| Compound | Symmetry | Method | Formation enthalpy [eV per atom] | expt. |
|---|---|---|---|---|
| LiClO$_4$ (lithium perchlorate) | I4$_1$/amd | rev-vdW-DF2 | -0.58 | LiClO4 (Pnma): formation enthalpy = -380.7 kJ/mol (298 K) |
| iron titanium silicide Fe$_2$TiSi | P4/mmm | r²SCAN | -0.41 | - |
| magnesium zinc nitride Mg$_2$ZnN$_2$ | P3m1 | r²SCAN | -0.59 | - |
| ordered Cs$_{0.8}$K$_{0.2}$F | I4/m | r²SCAN | -2.85 | - |
| H13 Li3 Na2 Si2 | P321 | r²SCAN | -0.14 | - |
| VCl$_3$ (vanadium(III) chloride) | R$\bar{3}$ | r²SCAN+rVV10 | -1.70 | formation enthalpy = -580.7 kJ/mol (298 K) |
| Mn-Ni-Zn compound MnNi$_2$Zn | Fm$\bar{3}$m | r²SCAN | -0.28 | - |
| ordered Na$_{0.5}$Li$_{0.5}$O$_3$ | I$\bar{4}$2d | r²SCAN | -0.57 | - |
| Y-Rh-In compound YRhIn$_5$ | P4/mmm | GGA-PBE | -0.43 | - |
| magnesium manganese arsenide MgMn$_5$As$_4$ | P$\bar{4}$m2 | r²SCAN | -0.49 | - |
| cesium barium tantalum oxide CsBaTaO$_4$ | Pnma | HSEsol | -2.81 | - |
| Br2 Mg1 Se1 Sn1 | Cmcm | r²SCAN+rVV10 | -1.18 | - |
| vanadium fluoride V$_5$F$_{12}$ | P2 | r²SCAN+U | -3.07 | - |
| Ar2 F6 Mo1 Sr1 | Fm$\bar{3}$m | r²SCAN+U | -2.65 | - |
| LiNbO$_3$ (lithium niobate) | Cm | r²SCAN | -2.67 | LiNbO3 (rhombohedral, R3c): formation enthalpy = -1342 kJ/mol, or -2.782 eV/atom (powder, 298 K, oxide melt solution calorimetry with thermochemical cycle) |
| BaIn2Se4 | I422 | r²SCAN | -1.24 | - |
| cesium scandium tin oxide Cs$_2$Sc$_2$Sn$_3$O$_{10}$ | C2/m | r²SCAN | -2.41 | - |
| brownmillerite-type Sr$_2$MnGaO$_5$ | - | r²SCAN | -2.62 | - |
| K1 O6 P2 Y1 | P$\bar{3}$1c | r²SCAN | -2.81 | - |
| scandium gold germanide ScAuGe | F$\bar{4}$3m | r²SCAN | -0.78 | - |
| CsMoBr3 | C2/c | r²SCAN+U | -1.26 | - |
| H5 Mn1 N1 | C2/m | r²SCAN+rVV10 | -0.17 | - |
| PrPd2Bi2 | P4/nmm | r²SCAN | -0.64 | - |
| zirconium chromium arsenide ZrCr$_4$As$_2$ | P4$_2$/mnm | r²SCAN | -0.32 | - |